Calculated properties

| crystal | symmetry | case | experimental value | method | remark | highest phonon wavenumber at q = 0 (without LO–TO splitting) [cm^-1] |
|---|---|---|---|---|---|---|
| LuY2Mg3 | P4/mmm | - | - | hybrid DFT (HSE06) | without LO-TO splitting | 227 |
| ZrAl2 | P6/mmm | -1.5% uniaxial strain along [1-100] | - | HSEsol | without LO-TO splitting | 434 |
| Ca6Te2S3Se | C2 | - | - | DFT (PBEsol) | without LO-TO splitting | 259 |
| Ga4P2AsSb | P3m1 | +2% strain applied along the [1-100] axis | - | PET-OMat-S (machine-learned potential) | without LO-TO splitting | 340 |
| InRh3CaGe | P-6m2 | - | - | hybrid DFT (HSE06) | without LO-TO splitting | 270 |
| In3AlP3Sb | R3m | - | - | MACE-MPA-0 (machine-learned potential) | without LO-TO splitting | 334 |
| Zn2CdMg2Se5 | R3m | - | - | DFT (PBEsol) | without LO-TO splitting | 322 |
| HfCu4Ga | F-43m | - | - | HISS+SOC | without LO-TO splitting | 340 |
| ZnHg4S5 | I-4m2 | +1% strain applied along the [100] axis | - | DFT (PBEsol) | without LO-TO splitting | 279 |
| Ga4NPSbAs | I-4 | - | - | DFT (PBEsol) | without LO-TO splitting | 529 |
| ZnHgSe2 | I-42d | at a pressure of 4.5 GPa | - | MACE-MPA-0 (machine-learned potential) | without LO-TO splitting | 230 |
| InHg2CuSe4 | I-42m | - | - | BLYP+D3(BJ) | without LO-TO splitting | 206 |
| uzonite (As4S5) | - | - | - | rVV10 | without LO-TO splitting | 348 |
| GaInCa2As2 | P4mm | at a pressure of 3 GPa | - | HISS | without LO-TO splitting | 285 |
| Ti3W3Au2 | R32 | - | - | DFT (PBEsol) | without LO-TO splitting | 316 |
| Ti5Ga | Cmmm | +3% uniaxial strain along [001] | - | DFT (r2SCAN) | without LO-TO splitting | 262 |
| Hg4Se3Te | Pmm2 | - | - | DFT (PBEsol) | without LO-TO splitting | 168 |
| SeF4 | P2_1 | - | - | r2SCAN+D3(BJ) | doubtful: it relaxed to a cell whose proportions differ from the given one's by over 8%; without LO-TO splitting | 722 |
| PbSi4O9 | C2 | - | - | DFT (r2SCAN) | without LO-TO splitting | 1065 |
| VTa5 | P4/mmm | -1.5% strain applied along the [110] axis | - | DFT (PBEsol) | without LO-TO splitting | 212 |
| Li2ClBr | P-4m2 | at a pressure of 1 GPa | - | DFT (PBEsol) | without LO-TO splitting | 397 |
| Ga4Pt2ZrHf | Amm2 | at a pressure of 4 GPa | - | DFT (PBEsol) | without LO-TO splitting | 263 |
| AlGa2N2As | Imm2 | - | - | DFT (PBEsol) | without LO-TO splitting | 641 |
| HgCu2SiSeTe3 | Cm | - | - | DFT (r2SCAN) | without LO-TO splitting | 369 |
| BaCaCdP2 | Cmc21 | - | - | DFT (PBEsol) | without LO-TO splitting | 272 |
| Li2TlInI4 | P2/m | - | - | DFT (r2SCAN) | without LO-TO splitting | 198 |
| Ir4N | Pm-3m | - | - | vdW-DF-cx | without LO-TO splitting | 245 |
| SnSeS4 | P2/m | at a pressure of 4 GPa | - | optB88-vdW | without LO-TO splitting | 332 |
| HgBe3Te4 | P-43m | -1.5% equibiaxial strain in (110) | - | DFT (PBEsol) | without LO-TO splitting | 492 |
| tetragonal double perovskite Sr2CdWO6 | I4/m | at 6 GPa | Sr2CdWO6 (P21/c) at ambient pressure: highest zone-centre phonon 824 cm⁻¹ (powder, Raman) | DFT (r2SCAN) | without LO-TO splitting | 870 |
| Zn2HgCdSe4 | Cm | -1% strain applied along the [100] axis | - | PET-MAD-S 1.6+D3(BJ) (machine-learned potential) | without LO-TO splitting | 213 |
| Si2CGe | P-4m2 | - | - | DFT (r2SCAN) | without LO-TO splitting | 662 |